When rubidium tantalum fluoride (RbTaF3) [Pm-3m] is calculated with PBE+rVV10L (remark: doubtful: a missing or small moment may come from starting with too little spin, or none), the volume is 16 Å³/atom.
We ran PBEsol on the Co-Au-Pd-Zn compound Co3Au3PdZn [P4mm] (in the Co3Pt3PdZn lattice) and found that its mean distance to the nearest neighbour is 2.605 Å and its mean distance from the Au site to its 12 nearest neighbours is 2.662 Å.
We ran PBEsol on the Ir-Cu compound IrCu2 [I4/mmm] (under biaxial strain of -1.5% in the (110) plane) and found that its volume is 12 Å³/atom.
When Al4AsP3 [R3m] (+3% shear, axes [0001] and [11-20]) is calculated with HSEsol, the calculated band gap is 1.9 eV.
When O8Si3Sn [P2/m] (under biaxial strain of +1.6% in the (001) plane) is calculated with PBEsol, the mean electron effective mass is 0.38 m_e.
When O2Sc2Se [I4/mmm] is calculated with PBE, the formation energy is -2.9 eV/atom.
When hafnium zirconium carbide (Hf2ZrC3) [I4/mmm] is calculated with PET-MAD-S 1.6 (machine-learned potential), the volume is 13 Å³/atom.
When La2MoSbTe2 [P-4m2] is calculated with PBE, the density of states within about 0.2 eV of the Fermi level is 0.991 states/eV per atom.
When aluminum indium arsenide (Al5InAs6) [P31m] is calculated with PBEsol, the formation energy is -0.4 eV/atom.
We ran vdW-DF-cx on manganese bismuth chloride (Mn2BiCl) [P4mm] and found that its largest spin moment on one atom is 3.601 μB.
We ran PBE on Hg4SeTe3 [R3m] (-0.5% uniaxial strain along [0001]) and found that its energy relative to the unstrained cell is 0.146 meV/atom and its uniaxial stress, positive in tension is -0.247 GPa.
We ran PET-OMat-S (machine-learned potential) on hafnium zirconium aluminum nitride (HfZrAlN3) [P3m1] and found that its elastic constant C44 is 146.5 GPa, its highest zone-centre vibration of the computed cell is 651.2 cm⁻¹, its Poisson's ratio (Hill average) is 0.255, its longitudinal speed of sound in a polycrystal is 7.067 km/s, its transverse speed of sound in a polycrystal is 4.056 km/s and its elastic Debye temperature is 605.0 K.
We ran PBEsol on calcium magnesium hydride (CaMgH4) [P21/m] (under biaxial strain of -1.5% in the (010) plane) and found that its calculated smallest direct gap is 2.892 eV.
When iridarsenite (IrAs2) [P21/c] is calculated with LDA, the volume is 17 Å³/atom. Experiment gives it a volume of 17.34 Å³/atom (diffraction).
When ScInO3 [P63/mmc] is calculated with PBE, the static dielectric constant is 17.
When lutetium cadmium selenide (Lu2CdSe4) [Fd-3m] (under biaxial strain of +1.5% in the (110) plane, other dimensions fixed) is calculated with PBEsol, the mean distance to the nearest neighbour is 2.705 Å, the shortest distance from Lu to its first shell of neighbours is 2.796 Å and the longest distance from Lu to its first shell of neighbours is 2.802 Å.